DFT results

Crystal, Symmetry, System, Theory, Remark, Result, observed
CsCl-type TiFe, -, -, DFT (r2SCAN), -, net spin moment 0.0 μB/atom, -
Ti5C2S, #14, -, DFT (r2SCAN), -, net spin moment 0.0 μB/atom, -
Sc3Se4, #65, -, the RPA on formation and cohesion (on r²SCAN's orbitals), -, RPA cohesive energy 4.94 eV atom⁻¹; RPA formation energy -1.90 eV atom⁻¹, -
NiHfTe4, #164, -, r²SCAN+rVV10, -, crystal density 7.81 g/cm³; energy relative to the most stable decomposition products 7 meV per atom; cohesive energy Ec 4.21 eV atom⁻¹; DOS(EF) 0.36 per eV per atom, -
C3Sb5As, R-3m, -, r²SCAN+rVV10, -, crystal density 5.44 g/cm³; energy relative to the most stable decomposition products 50 meV per atom; cohesive energy Ec 4.42 eV atom⁻¹; DOS(EF) 0.11 per eV per atom, -
TiNb3S6, #36, -, DFT (PBEsol), -, net spin moment 0.1 μB/atom, -
TaFe2, #194, -, DFT (PBEsol), -, shear modulus μ 133 GPa; Young's modulus 341 GPa, Young's modulus = 282 GPa (nanoindentation)
PbZr2O2(103), #139, -, DFT (r2SCAN), -, vacuum work function 3.8 eV, -
GaAl2V3O12, #5, -, "a learned potential, Reuss's bound at 300 K, on a structure that the potential relaxed and DFT didn't", -, MLIP-predicted bulk modulus (Reuss average) at 300 K 15.7 GPa, -
Fe2PdS4, #2, -, r²SCAN+rVV10, -, crystal density 3.85 g/cm³; energy relative to the most stable decomposition products 90 meV per atom; cohesive energy Ec 4.24 eV atom⁻¹, -
Bi2WO6, #29, -, r²SCANh, -, net spin moment 0.0 μB/atom, -
ScTi4Co3Pd12, #160, "u: 6.5, double counting: fixed, bands: pbesol, kelvin: 600", PBEsol+DMFT at 600 K with U = 6.5 eV and a fixed double counting, -, magnetic-ion contribution to the states at the poorer edge of the DMFT gap (0 if there is no gap or a wide band sets it) 0.00 %, -
W2O5I2, #42, -, r²SCANh, -, calculated VBM–CBM gap 1.3 eV, -
SrSc2TiS6, #19, -, DFT (r2SCAN), -, crystal density 3.19 g/cm³; energy relative to the most stable decomposition products 23 meV per atom; cohesive energy Ec 5.27 eV atom⁻¹, -
Cu3Te4Cl4, Fddd, -, optB86b-vdW, the magnetic order is undecided, largest local moment 0.24 μ_B; μ_0M_s 0.04 T, -
Nb10V14InSn7H2(010), #65, -, DFT (r2SCAN), -, γ_surf 1.9 J m⁻², -
Co2PdBi, Pmc21, -, r²SCAN+rVV10, -, ΔEf -0.1 eV atom⁻¹, -
Li3FeN2, #72, -, DFT (LDA), -, shear modulus μ 88 GPa; Young's modulus 209 GPa, -
Al2NbO5, #194, -, DFT (r2SCAN), -, crystal density 4.07 g/cm³; energy relative to the most stable decomposition products 307 meV per atom; cohesive energy Ec 6.29 eV atom⁻¹; DOS(EF) 0.22 per eV per atom, -
BC6N, R3m, -, DFT (r2SCAN), -, calculated VBM–CBM gap 4.1 eV, -
CuZnIn, Imma, -, r²SCAN+rVV10, -, net spin moment 0.0 μB/atom, -
GaMo2O6, P42/mnm, -, DFT (r2SCAN), -, largest local moment 0.18 μ_B; μ_0M_s 0.00 T; abs(P(EF)) 0.00 %; E(lowest non-FM order) − E(FM) -10 meV per magnetic atom, -
Th4Mn2Ni8Be3Si3As4N4, I4/mmm, -, DFT (r2SCAN), -, shear modulus μ 59 GPa; Young's modulus 151 GPa, -
TbCrMo5S8, P1, -, DFT (r2SCAN), -, K0 72 GPa, -